In2PbTe4 (No. 97) | hybrid DFT (HSE06) | volume 35 Å³ per atom
Ni2PdPtMn4 (No. 65), at a pressure of 10 GPa | PET-OMat-S (machine-learned potential) | volume 12 Å³ per atom
TiTaCo4Ir2 (Pmm2) | DFT (r2SCAN) (remark: doubtful) | volume 13 Å³ per atom
CH6F6N3P (R-3m) | rVV10 | volume 9 Å³ per atom [observed: volume = 9.95 Å³/atom (diffraction)]
VNbTi2O8 (No. 10) | MACE-MPA-0 (machine-learned potential) | volume 11 Å³ per atom
Cd2BiPS6 (Cmc21) | SevenNet-0+D3(BJ) (machine-learned potential) | volume 22 Å³ per atom
MgTiAg4 (Cmmm) | DFT (LDA) | volume 16 Å³ per atom
Cs2CeCl6 (Fm-3m) | DFT (r2SCAN) | volume 34 Å³ per atom [observed: Cs2CeCl6 (P-3m1): volume = 32.48 Å³/atom (diffraction)]
Hg2MgTe3 (No. 9) | WC | volume 35 Å³ per atom
CoCu (P-3m1), at 5 GPa | EAM (force field) | volume 11 Å³ per atom
Be3ZnTe3S (R3m), Cm order with 50% unlike pairs | DFT (r2SCAN) | volume 22 Å³ per atom
2H-WSSe (P63mc) | r2SCAN+rVV10 | volume 19 Å³ per atom
AcCuF6 (R-3m) | DFT (r2SCAN) (remark: not the ground state) | volume 13 Å³ per atom
YbScRh2Te2 (P-4m2), +0.5% biaxial strain in the (001) plane | r2SCAN-L | volume 22 Å³ per atom
Sn2Ni3Cu2 (No. 12), -0.75% biaxial strain parallel to (001) | DFT-PBEsol | volume 15 Å³ per atom
VNbZnO6 (No. 8), uniaxial strain ∥ [100]: -2% | DFT (r2SCAN) | volume 12 Å³ per atom
Ga3BP4 (No. 121), at a pressure of 12 GPa | DFT-PBEsol | volume 16 Å³ per atom
Pd3Se4 (No. 12) | DFT-PBEsol | volume 19 Å³ per atom
GeTe (Pm-3m) | DFT (r2SCAN) | volume 25 Å³ per atom [observed: GeTe (Fm-3m): volume = 27.16 Å³/atom (diffraction)]
Ag5Hf (No. 123) | DFT (LDA) | volume 17 Å³ per atom
Sn3ZnPt4Ce2 (No. 115), -1.5% biaxial strain parallel to (110) | PET-OMat-S (machine-learned potential) | volume 22 Å³ per atom
CdClI (No. 11) | r2SCAN+rVV10 | volume 31 Å³ per atom
NiAgGa4 (P4/mmm) | DFT-PBEsol | volume 17 Å³ per atom
Ga2InAs2Sb (P3m1) | DFT-PBEsol | volume 27 Å³ per atom
ordered CdGeP0.5As0.5Bi (No. 1), P1 chemical order, 50% hetero-pairs | DFT-PBEsol | volume 28 Å³ per atom
C16H15 (P-1), at 1 GPa | rVV10 (remark: doubtful: the cell isn't fully relaxed) | volume 8 Å³ per atom
SnCdCu2SeTe3 (No. 40) | PET-OMat-S (machine-learned potential) | volume 30 Å³ per atom
SnTiHfS6 (No. 156) | r2SCAN+rVV10 | volume 22 Å³ per atom
MgY3Ga2 (P4/mmm) | hybrid DFT (HSE06) | volume 24 Å³ per atom
Co2Ag2Ir3 (Cm), -0.8% biaxial strain in the (001) plane | DFT (r2SCAN) (remark: doubtful) | volume 14 Å³ per atom
Ga3PAsSb (No. 156), uniaxial strain ∥ [0001]: +1% | DFT-PBEsol | volume 24 Å³ per atom
Co2CuAl4 (R-3m) | GAM (remark: doubtful: it relaxed to a cell whose proportions differ from the given one's by over 8%) | volume 13 Å³ per atom